First-principles data

Formula; Space group; Case; experiment; Functional; Remark; VBM depth below vacuum [eV]
B2NP; R3m, No. 160; (11-20) slab, slab thickness = 5.8 Å; -; hybrid DFT (HSE06); -; 5.6
ordered Hf0.5Ti0.5S2; C2/m, No. 12; atomically thin sheet, 2-layer; -; DFT (LDA); -; 6.2
Al2MgPdPt2Zr3; Amm2, No. 38; (110) slab, slab thickness = 3.5 Å; -; DFT (r2SCAN); -; 3.8
NaNiO2; P21/c; (110) surface, 11.7 Å film; -; HSEsol; doubtful: this k-mesh is coarse for a metal; 5.1
ordered Mg0.4Zn0.6S0.2Se0.8; R3m, No. 160; (11-20) slab, slab thickness = 8.0 Å; -; HISS; -; 6.9
ordered HgS0.5Se0.5; I-42d, No. 122; (110) slab, slab thickness = 12.7 Å; -; r²SCAN+rVV10; -; 5.6
Cu2O2Se2Sr2Zn; I4/mmm, No. 139; (100) slab, slab thickness = 8.1 Å; -; EV93; -; 3.3
CGe6Si; R3m, No. 160; (11-20) slab, slab thickness = 3.8 Å; -; DFT (r2SCAN); -; 5.0
Br4Cl2MnTl2; I4/mmm, No. 139; (101) slab, slab thickness = 5.7 Å; -; HISS; -; 7.7
HfMo2O8; -; neutral V_O (2-fold site) in a sheet, 33 atoms/cell; -; DFT (r2SCAN); -; 6.7
F6Mn2Sr; C2/m, No. 12; (010) slab, slab thickness = 8.1 Å; -; HSEsol; not the ground state; 6.3
KRbSe5; Cm, No. 8; (010) slab, slab thickness = 12.6 Å; -; DFT (LDA); doubtful: the cells may differ in a second way, such as a distortion that only some of them made, so their differences needn't come from the stated change; 4.3
PSYZn; -; atomically thin sheet; -; DFT (r2SCAN); -; 6.5
AgBr3; R-3m; (11-20) surface, 8.4 Å film; -; SCAN+rVV10; -; 6.6
Ca5Se6Sr; C2/m, No. 12; (010) slab, slab thickness = 6.3 Å; -; r²SCAN+D3(BJ); -; 4.2
3R-S2W; R3m, No. 160; atomically thin sheet, 3-layer; S2W (R3m): ionisation energy 5.74 eV (film, 1 layer); r²SCAN+rVV10; doubtful; 5.4